rhombohedral ZnCd₂MgO₄ (R3m)
functional: SevenNet-0 (machine-learned potential)
remark: without LO-TO splitting
top zone-centre optical mode: 549 cm-1

trigonal Cd₅CoO₆ (P3m1)
functional: CHGNet 0.3.0 (machine-learned potential)
remark: without LO-TO splitting
top zone-centre optical mode: 439 cm-1

CdZnO2 (P3m1), +1% biaxial strain in the (0001) plane
functional: MACE-MPA-0+D3(BJ) (machine-learned potential)
remark: without LO-TO splitting
top zone-centre optical mode: 521 cm-1

In6AlP7 (I-4m2)
functional: GFN1-xTB (tight binding)
remark: without LO-TO splitting
top zone-centre optical mode: 365 cm-1

wurtzite GaN (P6₃mc)
functional: DFT-PBE
remark: without LO-TO splitting
top zone-centre optical mode: 678 cm-1
experiment: highest zone-centre phonon = 692 cm⁻¹ (300 K, inelastic x-ray scattering)

tetragonal ordered ZnS₀.₅Se₀.₅ (P4̄m2)
functional: SevenNet-l3i5 (machine-learned potential)
remark: without LO-TO splitting
top zone-centre optical mode: 267 cm-1

hcp Cd (P63/mmc), -3% biaxial strain in the (0001) plane
functional: PET-OMAD-S (machine-learned potential)
remark: without LO-TO splitting
top zone-centre optical mode: 108 cm-1

anhydrite II (CaSO₄), -0.5% (100) biaxial strain
functional: DFT-PBEsol
remark: without LO-TO splitting
top zone-centre optical mode: 1106 cm-1
experiment: unstrained CaSO4 (Cmcm): highest zone-centre phonon = 1160 cm⁻¹ (Raman)

rhombohedral Zn₄PbSe₅ (R3m)
functional: PET-OMat-S (machine-learned potential)
remark: without LO-TO splitting
top zone-centre optical mode: 215 cm-1

beta-GaS (P6₃/mmc), uniaxially strained by +0.75% along [11̄00]
functional: PBE+D3(BJ)
remark: without LO-TO splitting
top zone-centre optical mode: 358 cm-1
experiment: unstrained GaS (β, P63/mmc): highest zone-centre phonon = 360.6 cm⁻¹ (single crystal, 298 K, A1g, highest Raman-active mode, Raman scattering)

trigonal ordered Mg₀.₅Zn₀.₅O (P3m1)
functional: DFT-PBEsol
remark: without LO-TO splitting
top zone-centre optical mode: 535 cm-1

TiInN2 (P4/mmm)
functional: PET-OMat-S (machine-learned potential)
remark: without LO-TO splitting
top zone-centre optical mode: 507 cm-1

CdHgSTe (R3m), +1.5% biaxial strain in the (0001) plane
functional: DFT-PBE
remark: without LO-TO splitting
top zone-centre optical mode: 240 cm-1

trigonal Te, +2% (0001) biaxial strain
functional: PBE+D3(BJ)
remark: without LO-TO splitting
top zone-centre optical mode: 129 cm-1
experiment: unstrained Te (P3221): highest zone-centre phonon = 142 cm⁻¹ (Raman)

tetragonal ZrHfSi₂S₈ (P422)
functional: PET-MAD-S 1.6 (machine-learned potential)
remark: without LO-TO splitting
top zone-centre optical mode: 494 cm-1

orthorhombic AlGa₂Sb₃ (Imm2), uniaxially strained by +2% along [100]
functional: DFT-PBE
remark: without LO-TO splitting
top zone-centre optical mode: 298 cm-1

2H-WSe₂ (P6₃/mmc), +2% (0001) biaxial strain
functional: GFN1-xTB (tight binding)
remark: without LO-TO splitting
top zone-centre optical mode: 303 cm-1
experiment: unstrained WSe2 (P63/mmc): highest zone-centre phonon = 310 cm⁻¹ (resonant Raman scattering)

2H-SnS₂, -1% (0001) biaxial strain
functional: vdW-DF-cx
remark: without LO-TO splitting
top zone-centre optical mode: 338 cm-1
experiment: unstrained SnS2 (P-3m1): highest zone-centre phonon = 339 cm⁻¹ (single crystal, room-temperature far-infrared reflectivity)

HfZrN2 (P-6m2)
functional: PET-MAD-S 1.6 (machine-learned potential)
remark: without LO-TO splitting
top zone-centre optical mode: 646 cm-1

ZrHfS₂Se₂, 2D form, both in-plane lattice constants changed by +2%
functional: DFT-PBE
remark: without LO-TO splitting
top zone-centre optical mode: 290 cm-1

VMoC (I-4m2)
functional: PET-OMat-S (machine-learned potential)
remark: without LO-TO splitting
top zone-centre optical mode: 767 cm-1

Al₂CoO₄ spinel
functional: MACE-MPA-0 (machine-learned potential)
remark: not the ground state; without LO-TO splitting
top zone-centre optical mode: 695 cm-1
experiment: highest zone-centre phonon = 755 cm⁻¹ (single crystal, Raman)

tetragonal Sn₅HfN₈ (I4̄)
functional: PET-OMat-S (machine-learned potential)
remark: without LO-TO splitting
top zone-centre optical mode: 756 cm-1

trigonal Zn₂CaP₂ (P3̄m1), uniaxially strained by -1% along [0001]
functional: DFT-PBEsol
remark: without LO-TO splitting
top zone-centre optical mode: 302 cm-1

tetragonal HfMnLa₂O₆ (P4/mmm)
functional: MACE-MPA-0 (machine-learned potential)
remark: without LO-TO splitting
top zone-centre optical mode: 660 cm-1

rock-salt ScP (Fm-3m)
functional: DFT-PBE
remark: without LO-TO splitting
top zone-centre optical mode: 302 cm-1

SiC7 (P-43m), +0.8% biaxial strain in the (001) plane
functional: GFN1-xTB (tight binding)
remark: without LO-TO splitting
top zone-centre optical mode: 1212 cm-1

cubic AlRuLi₂ (F4̄3m)
functional: DFT-PBE
remark: without LO-TO splitting
top zone-centre optical mode: 442 cm-1

CaCdBr4 (C2/m)
functional: PET-OMat-S+D3(BJ) (machine-learned potential)
remark: without LO-TO splitting
top zone-centre optical mode: 220 cm-1

AgAlB4C4 (P2/m)
functional: PET-MAD-S 1.6 (machine-learned potential)
remark: without LO-TO splitting
top zone-centre optical mode: 1206 cm-1

LiZnC12 (P6/mmm)
functional: DFT-PBE
remark: without LO-TO splitting
top zone-centre optical mode: 1387 cm-1

hexagonal ordered GaTe₀.₅Se₀.₅ (P6̄m2), ε = +1.6% along [11̄00], all other strain components zero
functional: PBE+D3(BJ)
remark: without LO-TO splitting
top zone-centre optical mode: 290 cm-1